First-principles data

Calculations on spinel MgV2O4 in Fd-3m (-0.8% uniaxial strain along [001]) with MS-B86bl (remark: not the ground state) yield a density of states within about 0.4 eV of the Fermi energy of 0.489 states/eV per atom, a spin polarization near the Fermi level of 99.36 % and a largest atomic spin magnetic moment of 1.860 μ_B. In the lab, MgV2O4 (Fd-3m) shows an ordered moment of 0.47 μB (for V, the component along c, at a low temperature, by neutron diffraction, on a single crystal). With PBEsol, we obtain for TiTaMo4 in Cmmm an aggregate compressional wave velocity VP of 5.922 km s⁻¹, a S-wave velocity of the polycrystalline material of 3.157 km s⁻¹ and a Debye characteristic temperature from elastic data of 419.7 K. Calculations on Y3Fe2Cd in P4/mmm, no. 123 (at the lattice parameters of Y3Fe2Zn) with HSE06 yield a magnetic moment of 0.92 μB/atom. Calculations on V3C2N in Immm, no. 71 ((001) biaxial strain, ε = +1%) with PBEsol yield a minimum optical phonon frequency ω_min at the Γ point (imaginary modes negative) of 91.05 1/cm. With HISS, we obtain for BaNi2Pb2O7 in I4/mmm, no. 139 (remark: not the ground state) a largest atomic spin magnetic moment of 1.790 μ_B. With r2SCAN, we obtain for CoCN2 in P6_3/mmc, no. 194 a unit-cell parameter a of 2.989 Å, a c of 9.144 Å, a density of 4.646 g/cc, a mean nearest-neighbour (NN) spacing of 1.430 Å, a minimum distance from Co to its nearest neighbors of 2.022 Å and a largest Co–ligand distance in the first coordination shell of 2.022 Å. With HSE06, we obtain for Pb2Ge3 in Imma, no. 74 (at the lattice parameters of Sn2Ge3) a density of states within about 0.2 eV of the Fermi energy of 0.125 states/eV per atom. Calculations on LaAgAu2 in I4/mmm, no. 139 with vdW-DF-C09 yield a computed E_gap of 0.00 eV.